CsZr3CoP2S2 (P2_1/m); DFT-r2SCAN; ΔH_f -1.42 eV per atom
BaLuO2H (P3_1); a learned potential, harmonic, on a structure that the potential relaxed and DFT didn't; lowest zone-center optical phonon frequency (MLIP, imaginary shown as negative) 48 1/cm; ML-potential frequency of the top Gamma-point phonon excluding the LO shift 1464 1/cm; MLIP-predicted frequency of the softest cell-doubling mode (negative for an unstable mode) 27 1/cm; frequency of the most unstable phonon mode with a machine-learned interatomic potential (negative, or 0 if all modes are stable) 0 1/cm; phonon ω_max (MLIP) 1486 1/cm; average phonon frequency from a machine-learning interatomic potential 370 1/cm
TlHo2(AsO4)3 (C2/c); r²SCAN+rVV10; calculated density 7.68 g/cm^3; decomposition energy (negative if stable) 1 meV atom⁻¹
weberite-type Ag2Te2O7; DFT-r2SCAN; volume per atom 12.9 Å3/atom
ordered Ba0.5Sr0.5TeO3 (P2_1), (100) slab; band alignment in G0W0 (on r²SCAN's bands); G0W0 ionization potential of the most stable surface 7.06 eV; G0W0 electron affinity of the most stable surface 1.08 eV
Ca2GaPN4 (I-4); DFT-HSE06; ΔH_f -0.94 eV per atom
CsSc2Zr2N5 (P63/mmc); DFT-r2SCAN; volume per atom 13.9 Å3/atom
MgMnO3 (R-3); DFT-HSE06; largest local moment 2.60 μB; net magnetization 0.00 T; energetic preference for ferromagnetism over the lowest-lying alternative ordering -2 meV per magnetic atom; vs experimental value: ordered moment = 2.527 μB (for Mn, 3 K, powder neutron diffraction)